compound, space group, system, theory, result, experiment
tetragonal Pt5Pd2Zn, I4/mmm, "(100) biaxial strain, ε = -1.2%", PBEsol, volume 14.5 Å³ per atom, -
Ba2MnWO6, Fm-3m, at 10 GPa, SCAN, net magnetic moment 0.50 μB per atom, -
orthorhombic Ba2Sc2O5, Pbam, 6 GPa, HSE06, onset of strong absorption (10 per μm) 6.029 eV; reflectance at 589 nm 10.63 %; refractive index at 589 nm 1.967; extinction coefficient at 589 nm 0.000; refractive index at 193 nm 2.564; extinction coefficient at 193 nm 0.264, -
tetragonal BeCdSeTe, P-4m2, -, PET-OMat-S (machine-learned potential), formation energy -0.48 eV per atom, -
rhombohedral Ni2AgIn4, R-3m, -, BEEF-vdW, density of states within about 0.2 eV of the Fermi level 0.500 states/eV per atom, -
rhombohedral SnSSe, R3m, fixed WSSe cell, HISS, computed band gap 0.00 eV, "SnSSe (alloy, P-3m1): band gap 1.59 eV (nanostructure, diffuse reflectance)"
rhombohedral BaCoCu2, R-3m, -, LDA, net magnetic moment 0.27 μB per atom, -
Chevrel-phase Mo3Te4, -, -2% axial strain in the [0001] direction, HISS, volume 25.5 Å³ per atom, "unstrained Mo3Te4 (R-3): volume 24.94 Å³/atom (293 K, diffraction)"
monoclinic Ba3SrMg2Si4O14, Cm, +3% axial strain in the [010] direction, HSE06, computed band gap 6.11 eV, -
trigonal HgZn2SeTe2, P3m1, -, r2SCAN, computed band gap 0.19 eV, -
tetragonal Sc2Au, I4/mmm, -, AM05, computed band gap 0.00 eV, -
orthorhombic Nb2MoVS8, Pmm2, -, rVV10, formation energy -1.06 eV per atom, -